{"compound": "WMoN2 (11-20) surface", "space_group": "#156", "system": "4.4 Å thick film", "method": "PBE", "theoretical electronic band gap [eV]": 0.00}
{"compound": "3R-tungsten disulfide", "system": "nanosheet, 3L", "method": "HSE06", "theoretical electronic band gap [eV]": 1.72, "experiment": "WS2 (R3m): optical gap = 2.0 eV (nanostructure, 1 layer, 295 K, photoluminescence)"}